Computed values

When layered alpha-LiAlO2 (biaxially strained by +2.4% in the (0001) plane) is calculated with HSE06@PBE, the theoretical lowest direct bandgap is 7.737 eV.

We ran GGA-PBEsol on Fe2PtPdNi8 [P2/m] and found that its net magnetic moment μ is 0.96 μ_B/atom.

When ScInN2 [Cmmm] is calculated with GGA-PBEsol, the frequency of the lowest Γ-point optical mode (negative values denote imaginary frequencies) is 114.8 cm⁻¹.

We ran GGA-PBE on hexagonal HoY2Co9Al6 [#191] and found that its cell volume per atom is 14.8 Å^3/atom.

We ran rigid-ion Morse (force field) on Ba2SrTi3O9 [P4mm] (+2.4% biaxial strain in the (001) plane, other dimensions held) (remark: doubtful) and found that its energy difference ΔE with respect to the unstrained lattice is 15.19 meV per atom and its direction-averaged in-plane stress σip (positive for tension) is 7.556 GPa.

When a nanosheet of MoS2 (+1.5% in-plane uniaxial strain perpendicular to the shortest lattice vector, other dimensions fixed) is calculated with SevenNet-l3i5 (machine-learned potential), the frequency of the lowest Γ-point optical mode (negative values denote imaginary frequencies) is 243.9 cm⁻¹.

We ran GGA-PBE on cubic Sb [#221] (at 3 gigapascals) (remark: doubtful) and found that its density of states within about 0.2 eV of the Fermi energy is 0.471 states/eV per atom.

When cubic CoAgAl [#216] is calculated with LAK (remark: not the ground state), the theoretical bandgap is 0.00 eV.

When monoclinic RuCoNi2Si8 [#10] is calculated with GGA-PBEsol, the theoretical bandgap is 0.00 eV.

When HfSn3O8 [Fmm2] (at 3 GPa) is calculated with GGA-PBEsol, the cell volume per atom is 28.3 Å^3/atom.

We ran GGA-PBE on rhombohedral In3AlO6 [#146] ((0001) plane strained biaxially by +1.6%, remaining dimensions unchanged) and found that its direction-averaged in-plane stress σip (positive for tension) is 6.449 GPa.

When monoclinic Hf2CN [#5] (biaxially strained by +2.25% in the (001) plane) is calculated with GGA-PBE, the cell volume per atom is 12.6 Å^3/atom.

We ran vdW-DF-C09 on orthorhombic MnHg2Sn2 [#69] and found that its density of states within about 0.2 eV of the Fermi energy is 0.389 states/eV per atom, its spin polarization P close to the Fermi level is 46.36 % and its largest atomic spin magnetic moment is 1.076 μ_B.

When InGa3P4 [P3m1] is calculated with HSE03, the theoretical bandgap is 1.31 eV.

We ran GGA-PBE on a nanosheet of CdFeBr4 and found that its electron work function is 5.26 eV.

We ran PET-MAD-S 1.6 (machine-learned potential) on orthorhombic W2MoSi6 [#21] (biaxially strained by +1.6% in the (001) plane) and found that its cell volume per atom is 13.6 Å^3/atom.

When cubic CsSnBr3 is calculated with PET-MAD-S 1.6+D3(BJ) (machine-learned potential), the bulk elastic modulus is 23 GPa.

We ran MACE-MPA-0 (machine-learned potential) on AuAlTe2 [P3m1] (-3.6% biaxial strain in the (0001) plane, other dimensions held) and found that its energy difference ΔE with respect to the unstrained lattice is 21.04 meV per atom and its direction-averaged in-plane stress σip (positive for tension) is -3.363 GPa.

When a sheet of MoTe4Br (+2% uniaxial strain in its plane, at right angles to a shortest lattice vector, other dimensions held) is calculated with SevenNet-0 (machine-learned potential) (remark: without LO-TO splitting), the highest phonon wavenumber at q = 0 (without LO–TO splitting) is 211 cm⁻¹.

When rhombohedral Zr2Ta3N5 [#166] is calculated with GGA-PBE, the ρ is 11.69 g/cm^3, the average nearest-neighbor distance is 2.223 angstrom, the cell parameter a is 3.178 angstrom, the c-axis lattice parameter is 38.75 angstrom and the avg. NN distance at the Ta site (6 neighbors) is 2.214 angstrom.

We ran MACE-MPA-0 (machine-learned potential) on tetragonal CeRu2Si2 [#139] (biaxially strained by -1% in the (100) plane) and found that its energy difference ΔE with respect to the unstrained lattice is 1.923 meV per atom and its direction-averaged in-plane stress σip (positive for tension) is -1.800 GPa.

When hcp Sc is calculated with MACE-MPA-0 (machine-learned potential), the cell volume per atom is 24.3 Å^3/atom. When it is measured, the volume is 24.81 Å³/atom (diffraction).

We ran GGA-PBEsol on rock-salt ZnS [Fm-3m] and found that its ΔHf is -0.54 eV/atom. Experiment gives ZnS (phase not stated) a formation enthalpy of -202.9 kJ/mol, or -1.051 eV/atom (298 K).

When NaFe4BiO8 [R3m] is calculated with GGA-PBE (remark: not the ground state), the ΔHf is -1.16 eV/atom.

We ran HSE06@PBE on AlInGa2P3As [Ima2] and found that its theoretical bandgap is 1.87 eV.

When Sc3InN4 [C2/m] (-1.5% biaxial strain in the (001) plane) is calculated with DFT-LDA, the theoretical lowest direct bandgap is 1.429 eV.

When orthorhombic TiVGe4 [#22] (uniaxial strain ε = +2% along [010]) is calculated with r²SCAN, the density of states within about 0.2 eV of the Fermi energy is 0.440 states/eV per atom, the energy difference ΔE with respect to the unstrained lattice is 4.252 meV per atom and the tension-positive uniaxial stress is 4.133 GPa.

We ran HSE06+D3(BJ) on tetragonal Li4NaF5 [#139] and found that its theoretical bandgap is 10.24 eV.

We ran PET-MAD-S 1.6 (machine-learned potential) on tetragonal Co2GaAl [#123] (biaxially strained by -1% in the (110) plane) (remark: without LO-TO splitting) and found that its highest phonon wavenumber at q = 0 (without LO–TO splitting) is 398 cm⁻¹.

When monoclinic PtCo2NiB4 [#6] is calculated with r²SCAN, the density of states within about 0.2 eV of the Fermi energy is 0.482 states/eV per atom.

We ran GGA-PBEsol on CsPbCl2Br [P4/mmm] and found that its hole effective mass (harmonic mean over directions) is 0.163 mₑ, its Hill shear modulus is 9.56 GPa, its E_VRH is 25.30 GPa, its c11 is 58.06 GPa and its c12 is 8.59 GPa.

We ran PBE0@PBE on triclinic Zn4Sn2SiGeN8 [#1] (biaxially strained by -2% in the (001) plane) and found that its theoretical bandgap is 3.20 eV.